With DFT-PBE, we obtain for cubic GeTe in Fm-3m a bulk modulus B of 48 GPa. In the lab, GeTe (R3m) shows a bulk modulus of 49.9 GPa. With EAM (force field), we obtain for Fe3Co2Pd5 in C2/m a bulk modulus B of 184 GPa. Calculations on InSc2N3 in No. 139 (on the lattice of YSc2N3) with PET-MAD-S 1.6 (machine-learned potential) yield a bulk modulus B of 153 GPa. Calculations on In4GaAlP6 in No. 156 with PET-OMAD-S (machine-learned potential) yield a bulk modulus B of 70 GPa. With PET-OMat-S (machine-learned potential), we obtain for MgO in Fm-3m a bulk modulus B of 153 GPa. When it is measured, the bulk modulus is 163 GPa (300 K, adiabatic). Calculations on rock-salt SnSb in Fm-3m with MS2 yield a bulk modulus B of 63 GPa. Calculations on Fe2Co4InPb in R-3m with SevenNet-0 (machine-learned potential) yield a bulk modulus B of 178 GPa. Calculations on ordered Ga0.8Al0.2N in No. 166 with SevenNet-l3i5 (machine-learned potential) yield a bulk modulus B of 220 GPa. Calculations on barium germanate (BaGeO3) in No. 38 with MACE-MPA-0 (machine-learned potential) yield a bulk modulus B of 65 GPa. With MACE-MPA-0 (machine-learned potential), we obtain for Cu2ZnHfO4 in No. 164 a bulk modulus B of 142 GPa. With DFT-PBEsol, we obtain for CaCuS2 in P4/mmm a bulk modulus B of 70 GPa. Calculations on ruthenium diselenide (RuSe2) in No. 205 with PET-OMat-S (machine-learned potential) yield a bulk modulus B of 140 GPa. Calculations on Sn6SeTe5 in No. 10 with PET-OMAD-S (machine-learned potential) yield a bulk modulus B of 47 GPa. Calculations on 3R-gallium(II) selenide with DFT (LDA) yield a bulk modulus B of 31 GPa. When GaSe (P-6m2) is measured, the bulk modulus is 34 GPa (give or take 2, by compression). With PET-OMat-S (machine-learned potential), we obtain for Ac2ZnGe in No. 225 (on the lattice of Ac2ZnSn) a bulk modulus B of 32 GPa. With EAM (force field), we obtain for Pt3CoNi8 in No. 47 a bulk modulus B of 209 GPa.